Simulation summary

[HSE] SnSi2 (space group I4_1/amd), on the lattice of GeSi2 (remark: doubtful): theoretical minimum direct energy gap = 0.341 eV
[HSE] Cs2BaCd2Se4 (space group C2/m), +2.4% uniaxial strain along [100]: theoretical minimum direct energy gap = 2.376 eV
[r2SCAN+D3(BJ)] AsSeCl (space group P3m1), +1.5% biaxial strain in the (0001) plane: theoretical minimum direct energy gap = 1.306 eV
[r2SCAN+D3(BJ)-ATM] Ga2Se2S (space group Cm), -4.5% biaxial strain in the (100) plane, other dimensions held: theoretical minimum direct energy gap = 1.708 eV
[GGA-PBEsol] ordered PbS0.75Te0.25 (space group Amm2) (remark: doubtful: the gap is so narrow that the bands may be crossed or inverted): theoretical minimum direct energy gap = 0.085 eV
[r²SCAN] MgCdHg2S4 (space group P3m1): theoretical minimum direct energy gap = 0.739 eV
[ωB97X] YScGaN3 (space group P3m1), +1% uniaxial strain along [1-100]: theoretical minimum direct energy gap = 7.616 eV
[HSE] YScIn2N4 (space group P-42m): theoretical minimum direct energy gap = 2.513 eV
[HSE] RbAgZnS2 (space group C2/c), on the lattice of RbNaZnS2: theoretical minimum direct energy gap = 2.064 eV [experiment: unstrained RbAgZnS2 (alloy, I4/mmm): band gap 2.05 eV (UV-vis diffuse reflectance)]
[GGA-PBEsol] Cs2BaCaZnSe4 (space group Cm), +2% biaxial strain in the (010) plane: theoretical minimum direct energy gap = 1.616 eV
[GW (G0W0@r2SCAN)] orthorhombic-II HfO2, -1.2% biaxial strain in the (001) plane: theoretical minimum direct energy gap = 4.860 eV [experiment: unstrained HfO2 (phase not stated): smallest direct gap 5.9 eV]
[GGA-PBEsol] Cs2LiInF6 (space group P-3m1): theoretical minimum direct energy gap = 5.627 eV
[DD-PBE0] MgCd2Zn2Te5 (space group R3m): theoretical minimum direct energy gap = 1.619 eV
[WC] Sr3ZnN2O (space group P4/mmm): theoretical minimum direct energy gap = 0.938 eV
[HSE] CdZn2HgSeTe3 (space group Cm), +2% biaxial strain in the (001) plane: theoretical minimum direct energy gap = 1.136 eV, strain energy per atom = 3.913 meV atom⁻¹, mean in-plane stress σ_∥ (positive = tensile) = 1.012 GPa
[HSE] litharge (PbO), +1.5% biaxial strain in the (110) plane: theoretical minimum direct energy gap = 3.155 eV [experiment: unstrained PbO (P4/nmm): smallest direct gap 2.84 eV (300 K, optical absorption)]
[GGA-PBEsol] Nb2S5 (space group Fdd2): theoretical minimum direct energy gap = 0.874 eV
[HSE] SrAg2Te2 (space group P-3m1): theoretical minimum direct energy gap = 1.717 eV, direction-averaged hole mass m_h (harmonic mean) = 0.259 m_0
[HSE] Sr3PbSe4 (space group P4/mmm): theoretical minimum direct energy gap = 1.773 eV
[GW (G0W0@r2SCAN)] 2H beta-GaSe: theoretical minimum direct energy gap = 2.206 eV [experiment: smallest direct gap 1.97 eV (powder, diffuse reflectance)]
[PBE0] RbCsI2Se6 (space group Pm) (remark: doubtful): theoretical minimum direct energy gap = 1.470 eV
[HISS] zinc-blende AlP (space group F-43m), +4.5% shear strain between [110] and [001]: theoretical minimum direct energy gap = 4.386 eV [experiment: unstrained AlP (zincblende, F-43m): smallest direct gap 3.62 eV (298 K)]
[MVS] orthorhombic LaTaO4: theoretical minimum direct energy gap = 4.224 eV
[DD-r2SCANH] ordered Si0.5Ge0.5 (space group P-6m2), +2.4% shear strain between [0001] and [11-20]: theoretical minimum direct energy gap = 1.259 eV